First-principles data

According to r2SCANh, monoclinic scandium orthovanadate (P2/c, no. 13) (under uniaxial strain of -2.4% in the [010] direction, other dimensions fixed) has a theoretical band gap of 3.06 eV. When unstrained ScVO4 (I41/amd) is measured, the optical gap is 3.49 eV (77 K, lowest band of the luminescence excitation spectrum). According to vdW-DF-cx, rhombohedral TaLaCa$_{2}$O$_{6}$ (R$\bar{3}$, no. 148) (biaxially strained by +1.6% in the (0001) plane, cell otherwise fixed) has a theoretical band gap of 3.67 eV. At the PBE0-1/3+SOC level, monoclinic KCsGe$_{2}$F$_{6}$ (Pm, no. 6) shows a theoretical band gap of 6.28 eV. At the TPSS level, HfSH2 (Pmn21) (on the lattice of HfSeH2) shows a theoretical band gap of 0.63 eV.